At the PBE0@PBE level, SnSrHf2O6 (Amm2) shows a theoretical minimum vertical band gap of 5.265 eV.

At the PBEsol level, Pd4GeSi (P-6m2, #187) (at a pressure of 2.5 GPa) shows a mean density of states in a window of roughly ±0.2 eV centred on E_F of 0.473 states/eV per atom.

According to PBE, CaAl2ZrO6 (P4/mmm, #123) has a formation energy of -2.93 eV atom⁻¹.

According to r²SCAN+D3(BJ), NbOCl3 (niobium(V) oxychloride) (P-421m, #113) (ε_[100] = +1.2%, uniaxial) (remark: doubtful) has a harmonic mean of the directional hole effective masses of 2.903 m_0.

At the PBEsol level, Ta2Nb2TiN5 (C2/m) shows a theoretical energy gap of 0.00 eV.

At the HSE06@PBE level, 2H-WSe2 (P63/mmc) (-1.2% biaxial strain in the (0001) plane) shows a theoretical energy gap of 1.28 eV. In experiments on unstrained WSe2 (2H, P63/mmc), the band gap is 1.2 eV.

At the WC level, a 2D sheet of H3OBr shows a conduction band minimum below the vacuum level of 0.60 eV.

At the SevenNet-0 (machine-learned potential) level, PtPdNi2Ge4 (Pm) shows a volume per atom of 15.1 A^3/atom.